beta-mercury sulfide (110), terminated by half a layer of HgS over HgS | r2SCAN+rVV10 | direction-averaged surface stress (tensile positive): 0.4 N/m
rutile tin dioxide (space group P42/mnm, #136), fluorine-vacancy pair (F_{O}–V_{Sn}) | hybrid DFT (HSE06) (remark: the host may rearrange around F_O–v_Sn(+1); F_O–v_Sn can rearrange into a lower defect; v_Sn(0) can rearrange into a lower defect; the host may rearrange around v_Sn(0); v_Sn can rearrange into a lower defect) | binding energy of the complex for EF at midgap (positive = bound): 1.48 eV
AgMg2InS4 (space group I-42m, #121), magnesium on the indium site | r2SCAN with HSE06 band edges | number of unpaired electrons in the +1 charge state: 0.00 | number of unpaired electrons in the 0 charge state: 1 | number of unpaired electrons in the -1 charge state: 0.00
4H-SiC (space group P63mc), B on C's site next to Mg on Si's site | hybrid DFT (HSE06) (remark: B_C–Mg_Si(+3) can rearrange into a lower defect; B_C–Mg_Si can rearrange into a lower defect) | metastable trap level Et − Ev (+2/+3): 1.30 eV | metastable trap depth Ec − Et (+2/+3): 1.84 eV
Sr2FeO4 (space group I4/mmm, #139) | DFT (r2SCAN) | site-projected magnetic moment of Fe: 3.14 Bohr magnetons [experiment: ordered moment 2.65 μB (for Fe, 1.8 K, neutron powder diffraction)]
Ga2GeO5 (space group Cmcm, #63), germanium on the gallium site, at the defect's most favorable μ limit | r2SCAN with HSE06 band edges (remark: further charges may be stable) | charge-state +1 formation energy (EF at the VB maximum): -3.12 eV | charge-state -1 formation energy (EF at the VB maximum): 6.11 eV
SrGaH5 (001) (space group Pnma, #62), terminated by H (out of GaH3) over GaH2 (out of GaH3) and 2 H | DFT (r2SCAN) | H surface-atom displacement along the outward normal, referenced to the slab center: 0.06 Å
bixbyite In2O3 (space group Ia-3), Mg on In's site next to Mg on In's site | DFT (r2SCAN) | metastable acceptor ionization energy (−1/0): 0.94 eV | metastable trap level Et − Ev (−2/−1): 0.77 eV
lutetium stannate (space group Fd-3m, #227), tin-site vacancy, at the defect's most favorable μ limit | r2SCAN with HSE06 band edges | charge-state +4 formation energy (EF at the VB maximum): 2.12 eV | charge-state +3 formation energy (EF at the VB maximum): 2.69 eV | charge-state +1 formation energy (EF at the VB maximum): 5.30 eV | charge-state 0 formation energy (EF at the VB maximum): 6.66 eV | charge-state -1 formation energy (EF at the VB maximum): 8.59 eV | charge-state -3 formation energy (EF at the VB maximum): 12.64 eV
ScxMn1−xB2 (x = 0.75) (space group P6/mmm, #191), configurationally random alloy | DFT (r2SCAN) | average sphere-integrated spin moment magnitude per Mn atom: 3.29 Bohr magnetons
Zr2TaRu5Si2 (space group P4/mbm, #127), dilute solid solution of phosphorus | DFT (r2SCAN) (remark: it replaces Si) | solution enthalpy at the solid solubility limit: 0.48 eV | volume change: -0.5 Å³ per solute atom
Ba2PdO3 (space group Immm, #71) | DFT (r2SCAN) | mean atomic volume: 17.5 Å^3/atom [experiment: volume 17.39 Å³/atom (diffraction)]
PtRhTe4 (100) (space group P2/m, #10), terminated by 2 Te over PtRh | r2SCAN+rVV10 | work function: 5.09 eV
magnesium hydroxide (space group P-3m1, #164) | r2SCAN+rVV10 | layer strain upon isolation from the bulk: -0.2 % | bulk interlayer spacing: 4.61 Å | shortest interlayer contact distance d_min: 1.91 Å
Ga4GeSb2Te (space group I-42m), Sb vacancy | DD-RSH-CAM (remark: further charges may be stable) | trap level Et − Ev (−1/+1): 0.43 eV | trap depth Ec − Et (−1/+1): 0.49 eV | trap level Et − Ev (−3/−1): 0.91 eV | trap depth Ec − Et (−3/−1): 0.02 eV
La2NI2Br (space group C2/m, #12) | hybrid DFT (HSE06) | computed energy band gap of an isolated layer: 2.67 eV
CaIrSn2 (space group Cmcm, #63), neutral tin-site vacancy, Sn-rich limit | DFT (r2SCAN) | formation enthalpy: 1.74 eV
CaSn2As2 (space group R-3m, #166) | r2SCAN+rVV10 | computed band gap with SOC: 0.00 eV
hexagonal perovskite Ba3MgSb2O9, antimony-site vacancy | r2SCAN with HSE06 band edges | acceptor ionization energy (−1/0): 1.87 eV | trap depth Ec − Et (−1/0): 2.95 eV | trap level Et − Ev (−2/−1): 2.57 eV | trap depth Ec − Et (−2/−1): 2.24 eV | trap level Et − Ev (−5/−4): 3.11 eV | trap depth Ec − Et (−5/−4): 1.71 eV
Cs2TaCl6 (111) (space group Fm-3m, #225), terminated by Cs over 3 Cl, from the bulk band edges | r2SCAN+rVV10 | electron affinity: 3.53 eV
germanium, boron-fluorine pair (B_{Ge}–F_{i}) | hybrid DFT (HSE06) | binding energy of the complex for EF at the VBM (positive = bound): 0.79 eV | binding energy of the complex for EF at midgap (positive = bound): 0.28 eV | binding energy of the complex for EF at the CBM (positive = bound): -0.27 eV | binding energy of the complex for neutral pair from neutral constituents (positive = bound): 1.03 eV
Ba2B2O5 (space group P21/c), (100) surface, ending in O over Ba and O | DFT (r2SCAN) | offset of occupied surface levels above the VB edge: 0.18 eV | direction-averaged surface stress (tensile positive): -0.6 N/m
cubic scandium oxide, nitrogen-vacancy pair (N_{O}–V_{O}) | hybrid DFT (HSE06) (remark: N_O–v_O(+6) may not be converged) | metastable trap level Et − Ev (+5/+6): 1.06 eV | metastable trap depth Ec − Et (+5/+6): 4.64 eV
double perovskite Sr2YIrO6 (10-1) (space group P21/c, #14), terminated by O over O and O | DFT (r2SCAN) | E_surf: 1.39 J/m2
CaCu5-type lanthanum pentanickel (10-11), terminated by LaNi2 over Ni | DFT (r2SCAN) | work function: 3.18 eV [experiment: LaNi5 (phase not stated): work function 3.47 eV (1200 to 1450 K, thermionic, at maximum emission current, thermionic emission)]
W2Se3S (space group P-6m2, #187), sulfur-site vacancy | r2SCAN+rVV10 with HSE06 band edges | acceptor ionization energy (−1/0): 0.81 eV | trap depth Ec − Et (−1/0): 0.11 eV
yttrium dititanate (010) (space group C2/m, #12), terminated by Y over 2 O, from the bulk band edges | DFT (r2SCAN) | ionization potential (IP): 5.88 eV
MgZnSeS (space group R3m, #160), chromium substitutional on magnesium | hybrid DFT (HSE06) | trap level Et − Ev (0/+1): 0.57 eV | donor ionization energy (0/+1): 2.46 eV | acceptor ionization energy (−1/0): 2.42 eV | trap depth Ec − Et (−1/0): 0.60 eV
InSiO3 (space group P-31m, #162), sulfur substitutional on oxygen | r2SCAN with HSE06 band edges (remark: further charges may be stable) | trap level Et − Ev (0/+1): 1.66 eV | donor ionization energy (0/+1): 2.70 eV | trap level Et − Ev (−2/0): 4.33 eV | trap depth Ec − Et (−2/0): 0.02 eV
Ca5Ga2As6 (space group Pbam, #55), selenium substitutional on arsenic, 4h site at (0.16, 0.1, 0.5), under the most favorable growth conditions for the defect | r2SCAN with HSE06 band edges | charge-state +1 formation energy (EF at the VB maximum): 0.59 eV | charge-state 0 formation energy (EF at the VB maximum): 1.12 eV | charge-state -1 formation energy (EF at the VB maximum): 1.64 eV
monoclinic gallium oxide, magnesium-silicon pair (Mg_{Ga}–Si_{Ga}) | hybrid DFT (HSE06) | trap level Et − Ev (0/+1): 0.48 eV | donor ionization energy (0/+1): 3.71 eV
Ba2Rh (space group P63mc, #186) | r2SCAN+rVV10 | shortest Ba–Rh distance: 3.03 Å